crystal, space group, system, functional, remark, result, lab value
2H-WS2, P63/mmc, "+3% biaxial strain in the (0001) plane, other dimensions held", rVV10, -, CBM effective mass 0.44 m0, -
Ge₂YGaTe₅, "R3m, no. 160", -, rev-vdW-DF2, -, average volume per atom 29.3 A^3/atom, -
ordered SnSe₀.₇₅S₀.₂₅, "Pm3̄m, no. 221", (111) plane strained biaxially by +2.4%, GGA-PBE, -, average volume per atom 27.7 A^3/atom, -
Mg3MnO4, C2/m, -1.5% uniaxial strain along [001], PET-OMat-S (machine-learned potential), -, average volume per atom 10.0 A^3/atom, -
gamma-cuprous iodide, "F4̄3m, no. 216", -, SCAN, -, calculated band gap 1.52 eV, band gap = 2.95 eV
InAsO₄ (indium(III) arsenate), "P3₁21, no. 152", -, MACE-MPA-0 (machine-learned potential), -, formation energy from the elements -1.50 eV per atom, InAsO4 (phase not stated): formation enthalpy = -1.69 eV/atom (298 K)
anti-K2NiF4-type Ba₄As₂O, -, -, MACE-MPA-0 (machine-learned potential), -, formation energy from the elements -1.52 eV per atom, -
Ni₃SO₆, "R3, no. 146", cell parameters taken from Ni₃SeO₆, GGA-PBEsol, -, mean nearest-neighbour (NN) spacing 1.805 Å; mean S-site bond distance (CN = 6) 1.744 Å, -
orthorhombic potassium niobium oxide, -, -, HSE06@PBE, -, calculated band gap 3.80 eV, -
Mg₄VN₄, "P4̄3m, no. 215", "+2.4% (110) biaxial strain, out-of-plane dimension fixed", optB88-vdW, -, net spin moment 0.11 μ_B/atom, -
Bi2MnFeO6, R3, -3% biaxial strain in the (0001) plane, GGA-PBEsol, -, average volume per atom 11.4 A^3/atom, -
LaLuAl₂O₆, "I4̄2m, no. 121", uniaxial [001] strain of +2.4%, HSE06@PBE, -, calculated Eg^dir 5.401 eV, -
K₂Ca₂AsBi, "P4mm, no. 99", -, GW (G₀W₀@PBE), -, calculated Eg^dir 1.369 eV, -
TiTa₂Nb₂Ru₅, "P4/mmm, no. 123", at 5 GPa, MS2, -, density of states within about 0.2 eV of the Fermi energy 0.864 states/eV per atom, -
LaPO₄ (lanthanum orthophosphate), "Cmcm, no. 63", -, SevenNet-0 (machine-learned potential), -, formation energy from the elements -2.74 eV per atom, "LaPO4 (P21/c): formation enthalpy = -1994 kJ/mol, or -3.445 eV/atom (powder, 298 K, oxide melt solution calorimetry)"
ordered Sn₀.₅Ge₀.₅O, "P4/nmm, no. 129", -, r²SCAN, -, calculated band gap 1.08 eV, -
beta-tellurium trioxide, -, (0001) plane strained biaxially by -4.5%, GW (G₀W₀@PBE), -, calculated Eg^dir 2.831 eV, -
InGa₂BN₄, "P3m1, no. 156", -, HSE06@PBE, -, calculated band gap 2.03 eV, -
Ni3CdN, Pm-3m, -, GGA-PBEsol, -, formation energy from the elements -0.15 eV per atom, -
ordered BaZr₀.₇₅Ti₀.₂₅O₃, "P4/mmm, no. 123", -, revTPSS, doubtful: it includes the strain energy of another functional's geometry, formation energy from the elements -3.30 eV per atom, -
Mn₃Ir, "P6₃/mmc, no. 194", applied [11̄00]–[0001] shear of +1.8%, GGA-PBE, -, density of states within about 0.2 eV of the Fermi energy 1.111 states/eV per atom; E_strain 1.924 meV/atom; shear stress τ 2.958 GPa, -
ScGaN2, R-3m, -, GGA-PBEsol, -, formation energy from the elements -1.10 eV per atom, -
NbWMo₂S₈, "Pmm2, no. 25", -, LDA, -, density of states within about 0.4 eV of the Fermi energy 0.298 states/eV per atom, -
Ru₂CoNi, "Fm3̄m, no. 225", at 6 GPa, GGA-PBEsol, doubtful, density of states within about 0.2 eV of the Fermi energy 1.444 states/eV per atom, -
Cd₃S₂Te, "I4̄m2, no. 119", -, WC, -, K0 55 GPa, -
KNa₄CrO₄, "Pmn2₁, no. 31", -, PBE+U, -, "calculated E_CBM − E_VBM over the mesh k-points only (may exceed the true Eg, taken as 0 if below 0.1 eV) 0.85 eV", -
TaW3Ag, Cm, -2% uniaxial strain along [001], r²SCAN+rVV10, "doubtful: the average over energy may be far from the value at the Fermi level itself, and can even change the other way", density of states within about 0.2 eV of the Fermi energy 0.624 states/eV per atom, -
wurtzite GaN, P63mc, "-1.5% uniaxial strain along [0001], other dimensions held", GGA-PBEsol, -, mean nearest-neighbour (NN) spacing 1.937 Å; smallest first-neighbour distance of gallium 1.937 Å; maximum first-shell Ga–neighbour separation r_max 1.938 Å, -
InAl₂AsSb₂, "Cm, no. 8", -, LDA, -, formation energy from the elements -0.23 eV per atom, -
Sc₂Ge₂Te₅, "P3̄m1, no. 164", uniaxial [0001] strain of -3.6%, rev-vdW-DF2, -, average volume per atom 28.0 A^3/atom, -
HfO₂ (hafnium dioxide), -, two-dimensional structure, LDA, -, electron affinity (EA) 3.30 eV, -
Au₂AsPO₈, "C2, no. 5", -, GGA-PBE, -, average volume per atom 15.9 A^3/atom, -